SOGGA gives Pb5Sn2Se7 (space group Immm, orthorhombic) (remark: doubtful: it includes the strain energy of another functional's geometry) a formation energy from the elements of -0.48 eV/atom.

SG4 gives Hg2SiSe4 (space group I-42m, tetragonal) a wavenumber of the lowest-lying optical phonon at the Brillouin zone centre (negative if imaginary) of 32.44 cm⁻¹.

non-SCC DFTB (tight binding) predicts that moganite (silica) (space group C2/c, monoclinic) ((010) in-plane biaxial strain of -0.8%) has a strain-induced change in total energy of 0.263 meV per atom and a mean in-plane stress (negative in compression) of -0.448 GPa.

SCAN predicts that Au2AgSb (space group P4/mmm, tetragonal) has an electronic DOS in a window of about ±0.2 eV centered on the Fermi energy of 0.386 states/eV per atom.

r2SCAN+rVV10 gives C14H12N2O4 (space group P-1) (-1.6% biaxial strain in the (001) plane) (remark: doubtful: the cell may not be fully relaxed) a harmonic mean of the directional hole effective masses of 3.650 m0.

DFT (LDA) predicts that TaReTe4 (space group Pmma) has a volume of 24.3 Å3/atom.

mTASK predicts that carbon disulfide (CS2) (space group Pnma, orthorhombic) has a harmonic mean of the directional hole effective masses of 1.828 m0.

Stillinger-Weber (force field) predicts that HgZn3S3Te (space group P3m1) (remark: without LO-TO splitting) has a maximum zone-center phonon frequency (no LO-TO splitting) of 443 cm⁻¹.

MS0 predicts that CaV2O6 (space group C2/m) (-0.5% uniaxial strain along [010]) (remark: doubtful) has an electron band mass of 6.79 m0.

PET-OMat-S (machine-learned potential) gives Cs2CuNiCl6 (space group P-3m1, trigonal) a formation energy from the elements of -1.33 eV/atom.

DFT-HSE06 predicts that Gd2Ag2In (space group P4/mbm, tetragonal) (remark: without LO-TO splitting) has a maximum zone-center phonon frequency (no LO-TO splitting) of 159 cm⁻¹.

r2SCAN+D3(BJ) gives Ti2TaS2Se4 (space group P3m1) (on the lattice of Ti2VS2Se4) an electronic DOS in a window of about ±0.2 eV centered on the Fermi energy of 0.320 states/eV per atom.

r2SCAN+D3(BJ)-ATM predicts that Ti5Al4 (space group P63/mcm, hexagonal) has an electronic DOS in a window of about ±0.4 eV centered on the Fermi energy of 0.760 states/eV per atom.

MEAM (force field) predicts that Co5Ni3 (space group Cmmm, orthorhombic) (+0.75% strain applied along the [100] axis) has a volume of 11.0 Å3/atom.

MACE-MPA-0 (machine-learned potential) gives Mg2Cd2S3Se (space group Pmm2, orthorhombic) a modulus of rigidity (Hill average) of 15.53 GPa, a Young's modulus (Voigt–Reuss–Hill average) of 42.19 GPa, a Poisson's ratio (Voigt–Reuss–Hill average) of 0.359, a polycrystalline longitudinal sound velocity of 4.405 km/s, a vt (polycrystal) of 2.068 km/s and a Debye temperature ΘD from the average sound velocity of 235.0 K.

DFT-PBEsol gives Cd4SnSiO8 (space group P2/m, monoclinic) (P = 6 GPa) a volume of 11.4 Å3/atom.

MACE-MPA-0 (machine-learned potential) gives Fe3Co2Al3 (space group R3m, rhombohedral) a modulus of rigidity (Hill average) of 102.4 GPa, a Young's modulus (Voigt–Reuss–Hill average) of 258.1 GPa, a c11 of 341.6 GPa, a c12 of 112.7 GPa, a c13 of 86.90 GPa and a c33 of 358.0 GPa.

PET-OMat-S (machine-learned potential) predicts that Ti3Co5Al4 (space group Pmm2) (+1.5% biaxial strain in the (010) plane) has a volume of 13.3 Å3/atom.

DFT-r2SCAN predicts that In2AlSb3 (space group Cmmm, orthorhombic) has a formation energy from the elements of 0.00 eV/atom.

rev-vdW-DF2 predicts that IrSeSO8 (space group Cm) has a ρ_calc of 4.716 g/cm^3, an average nearest-neighbor distance ⟨dNN⟩ of 1.633 angstrom, a unit-cell edge length a of 9.527 angstrom, a lattice parameter b of 6.834 angstrom, a length of lattice vector c of 4.757 angstrom and a lattice angle β of the conventional cell of 101.3 deg.

optB86b-vdW gives TaRu (space group Imma, orthorhombic) (remark: doubtful: it includes the strain energy of another functional's geometry) a formation energy from the elements of -0.22 eV/atom.

PET-OMat-S (machine-learned potential) predicts that hafnium monosilicide (HfSi) (space group Cmmm, orthorhombic) has a volume of 17.8 Å3/atom. Experiment gives HfSi (Pnma) a volume of 16.97 Å³/atom (diffraction).

SevenNet-l3i5 (machine-learned potential) gives SmSb2O4Cl (space group P4/mmm, tetragonal) a modulus of rigidity (Hill average) of 32.48 GPa, a Young's modulus (Voigt–Reuss–Hill average) of 84.64 GPa, a c11 of 165.4 GPa, a c12 of 84.40 GPa, a c13 of 29.17 GPa and a c33 of 86.67 GPa.

HSE06+D3 gives thiourea (CH4N2S) (space group P21/c, monoclinic) a theoretical bandgap of 5.56 eV.